Simulation summary

r2SCAN meta-GGA run on orthorhombic Sr3AsN (space group Pnma) finished: V/N = 26.4 A^3/atom
r²SCAN+rVV10 run on Chevrel-phase Mo3Te4, no spin finished: V/N = 25.6 A^3/atom [measured: Mo3Te4 (R-3): volume 24.94 Å³/atom (293 K, diffraction)]